Rh-Pt compound RhPt in I4_1/amd by PBEsol+DMFT -> largest lasting moment of a d shell in the paramagnet 0.199 μB, largest instantaneous moment of a d shell 1.310 μB, mass enhancement of the quasiparticles 1.162
Pt-In compound Pt5In in C2/m by r2SCAN-L -> volume 16 Å³ per atom
magnesium indium sulfide (MgIn2S4) in P-42m by r2SCAN -> lattice constant a 5.573 Å, lattice constant c 5.707 Å, density 3.581 g/cm³, mean distance to the nearest neighbour 2.462 Å, mean distance from In to its 4 nearest neighbours 2.479 Å [measured: MgIn2S4 (spinel, Fd-3m): density = 4.132 g/cm³ (X-ray density)]
cadmium aluminum telluride (CdAl2Te4) in I422 by rev-vdW-DF2 -> volume 31 Å³ per atom
TaTi4Al5 in P4/mmm by r2SCAN -> density 5.214 g/cm³, mean distance to the nearest neighbour 2.812 Å, lattice constant a 2.812 Å, lattice constant c 20.43 Å, mean distance from the Ti site to its 8 nearest neighbours 2.825 Å
Y-Mo-Sn compound YMoSn in P4/nmm by r2SCAN -> formation energy -0.3 eV per atom
PNO in Cc by r2SCAN -> lowest optical phonon at the zone centre (negative if imaginary) 224.0 cm⁻¹, mean lattice thermal conductivity at 300 K 53.98 W/(m K), mean lattice thermal conductivity at 300 K with a single isotope of each element 54.04 W/(m K)
NiTeSe in P3m1 by r2SCAN -> density 7.095 g/cm³, mean distance to the nearest neighbour 2.472 Å, lattice constant a 3.715 Å, lattice constant c 5.193 Å, mean distance from the Ni site to its 6 nearest neighbours 2.489 Å [measured: NiTeSe (kitkaite, P-3m1): density = 7.22 g/cm³ (calculated from X-ray cell)]
In2PbBr2I2 in C2/m, biaxial ε∥ = +1.6%, (100) plane by PBEsol -> energy relative to the unstrained cell 1.588 meV/atom, mean in-plane stress, positive in tension 0.425 GPa
yttrium vanadium oxide (YVO4) in I4_1/amd by evGW0@r2SCAN -> computed band gap 5.6 eV [measured: band gap = 3.7 eV (phosphor host, Eu activated)]
Ti2BC in Amm2 by r2SCAN -> density 5.011 g/cm³, mean distance to the nearest neighbour 2.015 Å, mean distance from B to its 2 nearest neighbours 1.728 Å, mean distance from C to its 2 nearest neighbours 1.728 Å
Sn6SiO8 in F-43m by PBEsol -> volume 18 Å³ per atom [measured: Sn6SiO8 (P63mc): volume = 18.77 Å³/atom (diffraction)]
ordered BaSrTiTe1.5Se2.5 in P1 by HSE06 -> volume 34 Å³ per atom
potassium aluminum hydride (K2AlH5) in P4/mmm by N12 -> lowest optical phonon at the zone centre (negative if imaginary) 92.85 cm⁻¹
ordered Si0.125Ge0.875 in Pmm2 by HSE06 -> volume 23 Å³ per atom
lithium gold lead telluride (LiAuPbTe2) in P2/c by r2SCAN -> mean distance from Li to its 8 nearest neighbours 3.094 Å
TaO2H in R3m by rVV10 -> computed band gap 2.7 eV
ordered Ge0.25Si0.75 in Cm by LDA -> volume 20 Å³ per atom
rubidium gold copper selenide (Rb2AuCuSe2) in C2/m, uniaxial strain ε = -1% along [001] by PBEsol -> energy relative to the unstrained cell 0.455 meV/atom, uniaxial stress, positive in tension -0.443 GPa
calcium sulfide (CaS3) in Aea2, biaxial ε∥ = -1.5%, (001) plane by r2SCAN -> energy relative to the unstrained cell 2.187 meV/atom, mean in-plane stress, positive in tension -1.035 GPa
copper tin sulfide (Cu2SnS3) in Imm2, P = 6 GPa by r2SCAN -> density of states within about 0.2 eV of the Fermi level 0.025 states/eV per atom
hafnium palladium copper germanide (HfPdCuGe2) in I-4m2 by HSE12s+SOC -> density of states within about 0.2 eV of the Fermi level 0.199 states/eV per atom
copper hafnium telluride (Cu4HfTe4) in I-42m by B3PW91 -> computed smallest direct gap 2.833 eV
chromium boride (CrB2) in R-3m by HSE06 -> density of states within about 0.2 eV of the Fermi level 0.214 states/eV per atom
barium copper silicide (Ba2CuSi) in R3m by PET-OMAD-S (machine-learned potential) -> volume 36 Å³ per atom
Hf3TiC4 in Pmmm by r2SCAN -> density 10.99 g/cm³, mean distance to the nearest neighbour 2.265 Å, lattice constant a 3.231 Å, lattice constant b 4.573 Å, lattice constant c 6.458 Å, mean distance from the Ti site to its 6 nearest neighbours 2.261 Å
Ca-Pd-Sn compound Ca2Pd2Sn in Immm by MACE-MPA-0 (machine-learned potential) (remark: without LO-TO splitting) -> highest zone-center phonon frequency 171 cm⁻¹
Ir-Rh-Pt compound IrRhPt10 in I4/mmm by PBEsol -> bulk modulus 296 GPa
SnBi2S2Te2 in R3m by r2SCAN (remark: doubtful: the gap is so narrow that the bands may be crossed or inverted) -> computed smallest direct gap 0.185 eV
calcium copper germanide (CaCuGe) in P4/nmm by HSEsol -> lowest optical phonon at the zone centre (negative if imaginary) 80.15 cm⁻¹
Ti-Rh compound TiRh3 in P6_3/mmc by r2SCAN -> volume 14 Å³ per atom [measured: TiRh3 (Pm-3m): volume = 13.96 Å³/atom (diffraction)]
rubidium lithium bismuth antimonide (Rb4Li2BiSb) in Amm2, uniaxial strain ε = -3% along [001] by HSE12 (remark: without LO-TO splitting) -> highest zone-center phonon frequency 442 cm⁻¹